r2SCAN+U predicts that Na2 Se3 U1 (C2/m, no. 12) has a theoretical band gap of 1.18 eV.
DFT-r2SCAN predicts that N5 O2 Zr5 (C2/m, no. 12) has a theoretical band gap of 0.00 eV.
DFT-HSE06 predicts that Bi4 O7 (P-1, no. 2) has a theoretical band gap of 2.19 eV. Experimentally, it has a band gap of 1.89 eV (optical gap quoted from earlier work).
TASK predicts that Ba1 O5 Ti2 (C2, no. 5) has a theoretical band gap of 2.94 eV. In experiments on it, the band gap is 3.4 eV (single crystal, optical absorption edge).
an optimally tuned hybrid with spin-orbit coupling gives MgZn3Se4 (P-43m) a theoretical band gap of 3.17 eV.
DFT-HSE06 gives Bi1 O7 Y3 (Cmcm, no. 63) a theoretical band gap of 3.10 eV.
DFT-r2SCAN predicts that orthorhombic PtSi (without spin polarization) has a theoretical band gap of 0.00 eV. In experiments on PtSi (B31, Pnma), the band gap is 0 eV (a metal, no gap).
DD-RSH-CAM with spin-orbit coupling gives ferroelectric LiTaO3 a theoretical band gap of 6.47 eV. In experiments on it, the band gap is 4.8 eV.
DFT-HSE06 predicts that Ge1 O5 Pb3 (P21, no. 4) has a theoretical band gap of 3.31 eV.
DFT-r2SCAN gives Eu1 F1 Mn1 Sb1 (P4/nmm, no. 129) a theoretical band gap of 0.16 eV.
r2SCANh predicts that chalcopyrite AgGaSe2 has a theoretical band gap of 1.46 eV. Measurements on AgGaSe2 (I-42d) find a band gap of 1.8 eV.
G0W0 with spin-orbit coupling gives Al2 Te6 Zn3 (R3, no. 146) a theoretical band gap of 2.69 eV.
DD-RSH-CAM with spin-orbit coupling predicts that Al1 Cs1 F4 (P-62m, no. 189) has a theoretical band gap of 13.45 eV.
DFT-HSE06 predicts that Cr3 Ga1 Mg2 S8 (R-3m, no. 166) has a theoretical band gap of 2.38 eV.
DFT-HSE06 predicts that Ga1 O4 Sb1 (Cmmm, no. 65) has a theoretical band gap of 3.16 eV.
DFT-HSE06 predicts that Co3O2(BO3) ludwigite has a theoretical band gap of 2.91 eV.